According to r2SCAN, tetraindium triselenide (space group Pnnm) has a κL along a at room temperature (BTE, r2SCAN) of 0.62 W/mK, a κ_lat,b (300 K, BTE, r2SCAN) of 0.43 W/mK, a κL along c at room temperature (r2SCAN-BTE) of 1.09 W/mK, a phonon mean free path at 50% cumulative lattice thermal conductivity at room temperature (BTE, r2SCAN) of 26.0 nm, a mean κ_lat at room temperature with no phonon–isotope scattering (r2SCAN phonon BTE) of 0.72 W/mK and a fractional four-phonon contribution to the inverse lifetime of heat-carrying phonons at room temperature from Boltzmann transport theory at the r2SCAN level of 18.0 %. In experiments on In4Se3 (Pnnm), the thermal conductivity is 0.84 W/(m K) (polycrystal, 323 K, less the electrons' part, laser flash) and the thermal conductivity is 1 W/(m K) (polycrystal, 298 K, spark plasma sintered, micron-sized grains).
At the r2SCAN level, MgGa2GeN4 (space group I-42m) shows a κL along a at room temperature (BTE, r2SCAN) of 89.07 W/mK, a κ_lat,b (300 K, BTE, r2SCAN) of 89.07 W/mK, a κL along c at room temperature (r2SCAN-BTE) of 89.56 W/mK, a phonon mean free path at 50% cumulative lattice thermal conductivity at room temperature (BTE, r2SCAN) of 315.2 nm, a mean κ_lat at room temperature with no phonon–isotope scattering (r2SCAN phonon BTE) of 97.09 W/mK and a fractional four-phonon contribution to the inverse lifetime of heat-carrying phonons at room temperature from Boltzmann transport theory at the r2SCAN level of 2.3 %.
At the r2SCAN+rVV10 level, BeSnSb2 (space group I-42d) shows a κL along a at room temperature (BTE, r2SCAN) of 20.99 W/mK, a κ_lat,b (300 K, BTE, r2SCAN) of 20.99 W/mK, a κL along c at room temperature (r2SCAN-BTE) of 18.42 W/mK, a phonon mean free path at 50% cumulative lattice thermal conductivity at room temperature (BTE, r2SCAN) of 661.3 nm, a mean κ_lat at room temperature with no phonon–isotope scattering (r2SCAN phonon BTE) of 20.69 W/mK and a fractional four-phonon contribution to the inverse lifetime of heat-carrying phonons at room temperature from Boltzmann transport theory at the r2SCAN level of 7.7 %.
According to r2SCAN, Mg₂GaAsN₄ (space group Pmn2₁) has a κL along a at room temperature (BTE, r2SCAN) of 66.66 W/mK, a κ_lat,b (300 K, BTE, r2SCAN) of 45.55 W/mK, a κL along c at room temperature (r2SCAN-BTE) of 65.06 W/mK, a phonon mean free path at 50% cumulative lattice thermal conductivity at room temperature (BTE, r2SCAN) of 282.5 nm, a mean κ_lat at room temperature with no phonon–isotope scattering (r2SCAN phonon BTE) of 61.22 W/mK and a fractional four-phonon contribution to the inverse lifetime of heat-carrying phonons at room temperature from Boltzmann transport theory at the r2SCAN level of 2.2 %.
According to r2SCAN+rVV10, zinc-blende cadmium telluride has a κL along a at room temperature (BTE, r2SCAN) of 5.52 W/mK, a κ_lat,b (300 K, BTE, r2SCAN) of 5.52 W/mK, a κL along c at room temperature (r2SCAN-BTE) of 5.52 W/mK, a phonon mean free path at 50% cumulative lattice thermal conductivity at room temperature (BTE, r2SCAN) of 159.0 nm, a mean κ_lat at room temperature with no phonon–isotope scattering (r2SCAN phonon BTE) of 5.66 W/mK and a fractional four-phonon contribution to the inverse lifetime of heat-carrying phonons at room temperature from Boltzmann transport theory at the r2SCAN level of 36.0 %. When it is measured, the thermal conductivity is 6.3 W/(m K) and the thermal conductivity is 0.06 W/(cm K) (zincblende).
According to r2SCAN+rVV10, Al₂Te₂Se (space group Imm2) has a κL along a at room temperature (BTE, r2SCAN) of 9.66 W/mK, a κ_lat,b (300 K, BTE, r2SCAN) of 6.14 W/mK, a κL along c at room temperature (r2SCAN-BTE) of 4.54 W/mK, a phonon mean free path at 50% cumulative lattice thermal conductivity at room temperature (BTE, r2SCAN) of 54.6 nm, a mean κ_lat at room temperature with no phonon–isotope scattering (r2SCAN phonon BTE) of 7.05 W/mK and a fractional four-phonon contribution to the inverse lifetime of heat-carrying phonons at room temperature from Boltzmann transport theory at the r2SCAN level of 17.9 %.
At the r2SCAN+rVV10 level, ZrGeO3 (space group R-3) shows a κL along a at room temperature (BTE, r2SCAN) of 8.48 W/mK, a κ_lat,b (300 K, BTE, r2SCAN) of 8.48 W/mK, a κL along c at room temperature (r2SCAN-BTE) of 2.19 W/mK, a phonon mean free path at 50% cumulative lattice thermal conductivity at room temperature (BTE, r2SCAN) of 59.4 nm, a mean κ_lat at room temperature with no phonon–isotope scattering (r2SCAN phonon BTE) of 6.44 W/mK and a fractional four-phonon contribution to the inverse lifetime of heat-carrying phonons at room temperature from Boltzmann transport theory at the r2SCAN level of 5.9 %.
According to r2SCAN+rVV10, kesterite Ag₂ZnGeS₄ has a κL along a at room temperature (BTE, r2SCAN) of 0.74 W/mK, a κ_lat,b (300 K, BTE, r2SCAN) of 0.74 W/mK, a κL along c at room temperature (r2SCAN-BTE) of 0.57 W/mK, a phonon mean free path at 50% cumulative lattice thermal conductivity at room temperature (BTE, r2SCAN) of 4.3 nm, a mean κ_lat at room temperature with no phonon–isotope scattering (r2SCAN phonon BTE) of 0.69 W/mK and a fractional four-phonon contribution to the inverse lifetime of heat-carrying phonons at room temperature from Boltzmann transport theory at the r2SCAN level of 33.0 %.
According to r2SCAN+rVV10, In₂GeSe (space group I-42d) has a κL along a at room temperature (BTE, r2SCAN) of 6.50 W/mK, a κ_lat,b (300 K, BTE, r2SCAN) of 6.50 W/mK, a κL along c at room temperature (r2SCAN-BTE) of 6.15 W/mK, a phonon mean free path at 50% cumulative lattice thermal conductivity at room temperature (BTE, r2SCAN) of 118.8 nm, a mean κ_lat at room temperature with no phonon–isotope scattering (r2SCAN phonon BTE) of 6.44 W/mK and a fractional four-phonon contribution to the inverse lifetime of heat-carrying phonons at room temperature from Boltzmann transport theory at the r2SCAN level of 18.9 %.
According to r2SCAN, pyrite-type GeN₂ (space group Pa-3) has a κL along a at room temperature (BTE, r2SCAN) of 77.26 W/mK, a κ_lat,b (300 K, BTE, r2SCAN) of 77.26 W/mK, a κL along c at room temperature (r2SCAN-BTE) of 77.26 W/mK, a phonon mean free path at 50% cumulative lattice thermal conductivity at room temperature (BTE, r2SCAN) of 397.5 nm, a mean κ_lat at room temperature with no phonon–isotope scattering (r2SCAN phonon BTE) of 85.58 W/mK and a fractional four-phonon contribution to the inverse lifetime of heat-carrying phonons at room temperature from Boltzmann transport theory at the r2SCAN level of 1.7 %.
At the r2SCAN level, zinc-blende AlP (space group F-43m) shows a κL along a at room temperature (BTE, r2SCAN) of 106.60 W/mK, a κ_lat,b (300 K, BTE, r2SCAN) of 106.60 W/mK, a κL along c at room temperature (r2SCAN-BTE) of 106.60 W/mK, a phonon mean free path at 50% cumulative lattice thermal conductivity at room temperature (BTE, r2SCAN) of 191.5 nm, a mean κ_lat at room temperature with no phonon–isotope scattering (r2SCAN phonon BTE) of 106.60 W/mK and a fractional four-phonon contribution to the inverse lifetime of heat-carrying phonons at room temperature from Boltzmann transport theory at the r2SCAN level of 8.5 %. In the lab, it shows a thermal conductivity of 90 W/(m K) (zincblende, 298 K) and a thermal conductivity of 0.9 W/(cm K) (300 K).
At the r2SCAN+rVV10 level, MoSe2 (space group R3m) shows a κL along a at room temperature (BTE, r2SCAN) of 49.71 W/mK, a κ_lat,b (300 K, BTE, r2SCAN) of 49.71 W/mK, a κL along c at room temperature (r2SCAN-BTE) of 2.53 W/mK, a phonon mean free path at 50% cumulative lattice thermal conductivity at room temperature (BTE, r2SCAN) of 122.9 nm, a mean κ_lat at room temperature with no phonon–isotope scattering (r2SCAN phonon BTE) of 37.22 W/mK and a fractional four-phonon contribution to the inverse lifetime of heat-carrying phonons at room temperature from Boltzmann transport theory at the r2SCAN level of 1.9 %. When MoSe2 (P63/mmc) is measured, the thermal conductivity is 30 W/(m K) (in the basal plane, 295 K, frequency-domain magneto-optical Kerr effect) and the thermal conductivity is 2.5 W/(m K) (along c, 295 K, time-domain thermoreflectance).